monoclinic ordered Hf0.5Ti0.5Au (C2/m) by r²SCAN => mean atomic volume 18.1 Å3/atom
orthorhombic KRbAg2O4 (Amm2) by SCAN => mean atomic volume 19.7 Å3/atom
D4 AgSbTe2 by GGA-PBEsol => mean atomic volume 27.0 Å3/atom [observed: AgSbTe2 (P4/mmm): volume = 27.91 Å³/atom (293 K, diffraction)]
tetragonal Ti4TaAl5 (P4/mmm) by EAM (force field) (remark: doubtful: it relaxed to a cell whose proportions differ from the given one's by over 8%) => mean atomic volume 17.5 Å3/atom
HgZnTe2 (I-42d) by r2SCAN+rVV10 => mean atomic volume 31.2 Å3/atom
monoclinic ZrGe3O8 (P2) by rigid-ion Morse (force field) => mean atomic volume 10.1 Å3/atom
tetragonal LaRuNiAs2 (P4/nmm) by r²SCAN => mean atomic volume 17.6 Å3/atom
orthorhombic YInIr2O7 (Imma) by GGA-PBEsol => mean atomic volume 11.5 Å3/atom
Ga5PAs2Sb2 (I-4m2) by SevenNet-0 (machine-learned potential) => mean atomic volume 25.3 Å3/atom
triclinic Ag4Zn2SnSiO8 (P1) by r²SCAN => mean atomic volume 13.9 Å3/atom
Y3PSe2 (P-3m1) by PET-OMat-S (machine-learned potential) => mean atomic volume 23.6 Å3/atom
orthorhombic CuGa2PSeS (C222_1) by PET-OMAD-S (machine-learned potential) => mean atomic volume 19.9 Å3/atom
tetragonal Tl2AlGaSe4 (I-42m) by BLYP => mean atomic volume 30.5 Å3/atom
tetragonal RbScF2Cl2 (P4/mmm) by SCAN+rVV10 => mean atomic volume 22.8 Å3/atom
monoclinic RhNi2Al4 (C2/m) by GGA-PBEsol => mean atomic volume 13.4 Å3/atom
RhPd5 (P4/mmm) by r²SCAN => mean atomic volume 14.7 Å3/atom